Crystal  Space group  Case  observed  Method  Result
MgZn<sub>2</sub>O<sub>3</sub>  P-3m1  Ga<sub>Zn</sub> defect (site 2 of 2), 1/16 substitution  MgZn2O3 (alloy, P63mc): band gap 3.99 eV (film, optical transmission)  r2SCAN+rVV10  computed widest gap near the Fermi level 2.033 eV; computed gap between filled and empty levels 0.000 eV
HfZr<sub>2</sub>S<sub>3</sub>Se<sub>3</sub>  -  neutral V<sub>S</sub> defect (next to 1 Hf and 2 Zr) in a sheet, 27-atom simulation cell  -  HSEsol  computed widest gap near the Fermi level 1.529 eV
Mg<sub>2</sub>Cd<sub>2</sub>Se<sub>3</sub>Te  Cm  neutral Cd<sub>Mg</sub> defect (site 1 of 2), 32-atom simulation cell  -  r2SCAN meta-GGA  computed widest gap near the Fermi level 1.505 eV; computed gap between filled and empty levels 1.505 eV
ordered GaTe<sub>0.25</sub>Se<sub>0.75</sub>  Pmn2<sub>1</sub>  Bi<sub>Te</sub> defect, 1/4 substitution  -  HSE06+D3(BJ)  computed widest gap near the Fermi level 0.644 eV; computed gap between filled and empty levels 0.000 eV
ilmenite-type cadmium metastannate  -  Ca<sub>Sn</sub> defect, 1/8 substitution  undoped CdSnO3 (ilmenite, R-3): band gap 3.07 eV  HSE06 hybrid DFT  computed widest gap near the Fermi level 2.005 eV; computed gap between filled and empty levels 0.379 eV; net spin moment of the cell 2 μB; largest spin moment on one atom 0.274 μB
RbBrCl<sub>2</sub>  R-3m  -  -  DD-r2SCANH  computed widest gap near the Fermi level 5.086 eV; computed gap between filled and empty levels 5.086 eV
InSiS3  -  sheet  -  PBEsol+D3  computed widest gap near the Fermi level 1.509 eV; computed gap between filled and empty levels 1.509 eV
Cd<sub>2</sub>HgZnSe<sub>4</sub>  P-4m2  -  -  mBJ  computed widest gap near the Fermi level 1.393 eV; computed gap between filled and empty levels 1.393 eV